When InTeI [P21/c, #14] is calculated with revPBE+D3(BJ), the directional harmonic mean hole mass ⟨1/mh*⟩⁻¹ is 0.562 m_e. When Pt [Fm-3m] is calculated with DFT (PBE), the direction-averaged Drude plasma frequency is 8.540 eV and the ρ0λ averaged over transport directions is 3.557 10⁻¹⁶ Ω m². In experiments on Pt (Fm-3m), the plasma energy is 5.15 eV (fcc, optical). When RuCoSi2 [P21] is calculated with DFT-LDA (remark: doubtful: it includes the strain energy of another functional's geometry), the formation energy from the elements is -0.64 eV/atom. We ran DFT (PBEsol) on Ag2MgGeTeS3 [Cc] and found that its formation energy from the elements is -0.44 eV/atom. We ran B3LYP on B1 sodium hydride and found that its calculated band gap is 5.52 eV. When V(Ti)⁰ in FeB-type titanium monosilicide (32-site supercell, μ_Si at the Si-rich limit) is calculated with DFT (PBE), the formation energy is 1.71 eV. When WCu5 [P6322, #182] is calculated with revPBE (remark: doubtful: it includes the strain energy of another functional's geometry), the formation energy from the elements is 0.36 eV/atom. When SrTaNO2(010) surface [Pmc21, #26] (slab thickness = 11.5 Å) is calculated with r2SCAN meta-GGA, the IP is 5.68 eV. We ran r²SCAN+rVV10 on the (001) surface of K [Im-3m] (10.4 Å film) and found that its calculated band gap is 0.00 eV. In experiments on bulk K (Im-3m), the band gap is 0 eV (a metal, no gap). We ran WC on a thin (100)-oriented layer of MgPb (≈11-Å-thick layer, indices in the ordered crystal's lattice basis) and found that its density of electronic states g(E) within roughly 0.2 eV on either side of the Fermi level is 0.456 states/eV per atom. We ran EAM (force field) on WPb2 [P6222] and found that its cell volume per atom is 25.9 A^3/atom. We ran DFT (PBE) on the (110) surface of NbC [F-43m] (5.1 Å film) and found that its WF is 3.88 eV. In the lab, NbC (Fm-3m) shows a work function of 3.8 eV.